Computed values

* intermetallic Fe$_{2}$Pd$_{4}$Pt$_{3}$ (C2/m): r²SCAN K$_{0}$ 210 GPa
* PdSe$_{6}$Br$_{2}$ (P$\bar{1}$): r²SCAN+rVV10 K$_{0}$ 21 GPa
* VNi5 (C2/m): r²SCAN K$_{0}$ 234 GPa
* LaB$_{2}$C$_{2}$ (I4/mcm): r²SCAN K$_{0}$ 169 GPa
* intermetallic Ca$_{3}$AgZn (P2$_{1}$/m): r²SCAN K$_{0}$ 31 GPa
* intermetallic Mg$_{6}$PtCu$_{5}$ (Cmmm): r²SCAN K$_{0}$ 84 GPa
* LaO$_{2}$ (lanthanum oxide) (P$\bar{1}$): r²SCAN K$_{0}$ 104 GPa
* Ba$_{2}$Pd$_{6}$InGe (barium palladium indium germanide) (C2/m): r²SCAN K$_{0}$ 72 GPa
* Na$_{3}$Al(PO$_{4}$)$_{2}$ (C2/m): r²SCAN K$_{0}$ 95 GPa
* intermetallic Ca$_{2}$Pd$_{2}$Cu (Immm): r²SCAN K$_{0}$ 73 GPa
* intermetallic Sc$_{3}$Rh$_{2}$Ag (P4/mmm): r²SCAN K$_{0}$ 119 GPa
* intermetallic Sr$_{3}$Sn$_{5}$ (Cmcm): r²SCAN K$_{0}$ 36 GPa
* tetragonal molybdenum disilicide: r²SCAN K$_{0}$ 220 GPa [lab value: bulk modulus 193.5 GPa (tetragonal, sample density 6.041 g/cm3, about 97% dense)]
* silver chromium diselenide (AgCrSe$_{2}$) (P6$_{3}$/mmc): r²SCAN K$_{0}$ 63 GPa [lab value: AgCrSe2 (R3m): bulk modulus 57.8 GPa (roughly, at room temperature, from ultrasonic speeds of sound)]
* VAu4 (I4/m): r²SCAN K$_{0}$ 146 GPa
* intermetallic CaMgAl$_{3}$ (I$\bar{4}$m2): r²SCAN K$_{0}$ 54 GPa
* Zr$_{5}$Sn$_{3}$P (zirconium tin phosphide) (P6$_{3}$/mcm): r²SCAN K$_{0}$ 117 GPa
* Ca3SiN3F (C2/c): r²SCAN K$_{0}$ 97 GPa
* C$_{6}$H$_{9}$GdO$_{9}$ (P2$_{1}$): r²SCAN+rVV10 K$_{0}$ 24 GPa
* intermetallic Sr$_{2}$YZn$_{6}$ (P6/mmm): r²SCAN K$_{0}$ 48 GPa
* BaGe$_{7}$P$_{12}$ (R$\bar{3}$): r²SCAN K$_{0}$ 50 GPa
* inverse trirutile Mn$_{2}$TeO$_{6}$ (P4$_{2}$/mnm): r²SCAN+U K$_{0}$ 175 GPa
* SrLaAgS$_{3}$ (strontium lanthanum silver sulfide) (C2/m): r²SCAN+rVV10 K$_{0}$ 59 GPa
* K$_{3}$BS$_{3}$O$_{12}$ (Ibca): r²SCAN K$_{0}$ 29 GPa